DFT results

Within r²SCAN+rVV10, a (100)-oriented trirutile-type nickel tantalate surface (7.1 Å thin film) is found to have a surface energy of 1.61 J/m^2. Sc5BiTe4 (Immm) was studied in DFT-PBEsol, where its E$_{form}$ equals -1.08 eV/atom. Within WC, a (001)-oriented cubic AuHf$_{4}$S$_{8}$ surface (F-43m) (5.2 Å thin film) is found to have a vacuum work function of 4.10 eV. Within optB88-vdW, a (110)-oriented tetragonal HfZnZr$_{4}$ surface (P4/mmm) (8.9 Å thin film) is found to have a D(E) averaged from about 0.2 eV below to about 0.2 eV above E$_{F}$ of 1.470 states/eV per atom. Within MS1, Ni incorporated on the Zn sublattice (Ni$_\text{Zn}$) in cubic In$_{7}$Zn (Fm-3m) (1 of 4 replaced) (remark: doubtful: it includes the strain energy of another functional's geometry) is found to have a substitution energy of 0.55 eV. A neutral Pd vacancy (V$_\text{Pd}$) (site 1 of 2) in tetragonal Pd$_{3}$Ti (I4/mmm) (supercell size: 32 atoms, chemical potential limit: Pd-rich) was studied in DFT-PBEsol, where its energy of formation equals 1.86 eV. orthorhombic GeNbNi (Pnma) was studied in r²SCAN+rVV10, where its D(E) averaged from about 0.4 eV below to about 0.4 eV above E$_{F}$ equals 0.584 states/eV per atom. Within DFT-r2SCAN, a (010)-oriented monoclinic LuO$_{2}$ surface (C2/m) (5.3 Å thin film) is found to have an EA of 1.48 eV. a (001)-oriented orthorhombic Cu$_{2}$InSn surface (Pmmn) (14.2 Å thin film) was studied in DFT-HSE06, where its calculated energy band gap equals 0.00 eV. A 2D sheet of tetragonal TiTe (titanium monotelluride) (P4/nmm) (1-layer slab) was studied in MS-B86bl, where its vacuum work function equals 3.67 eV. rhombohedral CuLuO$_{2}$ (R-3m) was studied in DFT-HSE06, where its calculated E$_{g}$^dir equals 4.090 eV. a (100)-oriented orthorhombic BaLaNO surface (Pca2$_{1}$) (7.4 Å thin film) was studied in DFT-r2SCAN, where its valence band maximum below the vacuum level equals 2.02 eV. triclinic Ga$_{8}$SSe$_{5}$Te$_{2}$ (P1) was studied in r²SCAN+D3(BJ), where its calculated largest spacing between adjacent energy levels near the Fermi level equals 1.134 eV and its calculated electronic gap between occupied and empty levels equals 1.134 eV. Within DFT-r2SCAN, a (11-20)-oriented trigonal I$_{6}$MnSbTl surface (P312) (7.5 Å thin film) is found to have a valence band maximum below the vacuum level of 6.34 eV. Within DFT-r2SCAN, a neutral P vacancy (V$_\text{P}$) (site 1 of 4) in monoclinic AsIn$_{6}$P$_{4}$Sb (C2) (36-atom simulation cell) is found to have a mean radial shift ⟨Δr⟩ of the defect's first neighbours (negative if inward) of -0.238 angstrom and a greatest distance moved by any host atom of 0.414 angstrom. Within WC, a (101)-oriented tetragonal OPRhY surface (P4/nmm) (10.5 Å thin film) (remark: doubtful: it includes the strain energy of another functional's geometry) is found to have a surface energy of 1.28 J/m^2. Within MACE-MPA-0 (machine-learned potential), a neutral Pd vacancy (V$_\text{Pd}$) (13-fold site) in triclinic Al$_{2}$Pd$_{5}$ (P-1) (supercell size: 28 atoms, chemical potential limit: Al-rich) is found to have an energy of formation of 0.58 eV. Within DFT-PBEsol, a neutral Ga vacancy (V$_\text{Ga}$) (site 2 of 6) in orthorhombic As$_{3}$Ga$_{8}$Sb$_{5}$ (Amm2) (vs. pure elements, 32 atoms/cell) is found to have an energy of formation of 2.15 eV. A 2D sheet of CdI2-type hafnium ditelluride (2 ML) was studied in DFT (LDA) (remark: doubtful), where its vacuum work function equals 5.03 eV. Within DFT-r2SCAN, Ru incorporated on the Pb sublattice (Ru$_\text{Pb}$) in orthorhombic PbO$_{2}$ (lead dioxide) (Pnma) (1 of 8 replaced) is found to have a substitution energy of -0.42 eV. Ga3As2Sb (R3) was studied in PBE0, where its calculated largest spacing between adjacent energy levels near the Fermi level equals 1.135 eV and its calculated electronic gap between occupied and empty levels equals 1.135 eV. Within DFT-r2SCAN, tetragonal Sn$_{3}$Y$_{5}$ (I4/mcm) is found to have a V/N of 28.2 Å3/atom. Experimentally, Sn3Y5 (P63/mcm) has a volume of 28.03 Å³/atom (diffraction). a (001)-oriented tetragonal Al$_{2}$CoRu$_{2}$ surface (I4/mmm) (7.0 Å thin film) was studied in DFT-PBEsol, where its calculated energy band gap equals 0.00 eV. hexagonal HfPdSi (P-62m) was studied in OFR2 (remark: doubtful: it includes the strain energy of another functional's geometry), where its E$_{form}$ equals -0.91 eV/atom.